Within r2SCAN+D3(BJ), Cu2Ga2S3Se [R3m] is found to have a formation energy of -0.4 eV/atom.
Experimentally, Au5Sn (R32) has a volume of 17.88 Å³/atom (diffraction). Au5Sn [R32] was studied in r2SCAN-L, where its volume per atom equals 19 Å^3/atom.
Within HSE, K2Sb2SSe3 [P1] is found to have a calculated band gap of 2.0 eV.
Within MACE-MPA-0 (machine-learned potential), Nb4TaC2N3 [P-6m2] (remark: without LO-TO splitting) is found to have a highest phonon wavenumber at q = 0 (without LO–TO splitting) of 573 cm-1.
ordered GaAs0.2Sb0.8 [Imm2] was studied in PET-OMAD-S+D3(BJ) (machine-learned potential), where its Debye temperature from elastic wave velocities equals 251.5 K.
Within r2SCAN+D3(BJ)-ATM, Ca2Ta2O7 [Fd-3m] is found to have a lowest ω_opt(Γ) (< 0 if imaginary) of 55.89 cm-1, an average electronic part of the relative permittivity of 4.497, a static refractive index n(0) averaged over directions of 2.120 and a birefringence (ne − no) of 0.000.
Within MS0, Ta2NbW3 [P4/mmm] is found to have a calculated band gap of 0.0 eV.
Within WC, PtCuPTe2 [Cmc21] is found to have a DOS within ~0.2 eV of EF of 0.246 states/eV per atom.